## Ta<sub>2</sub>WC<sub>3</sub> (tantalum tungsten carbide) (I4/mmm, tetragonal)
HSE03 results
calculated bandgap energy: 0.00 eV

## magnesium telluride (R-3m, rhombohedral)
DFT (LDA) results
calculated bandgap energy: 2.03 eV
observed: MgTe (F-43m): band gap 3.67 eV (2 K)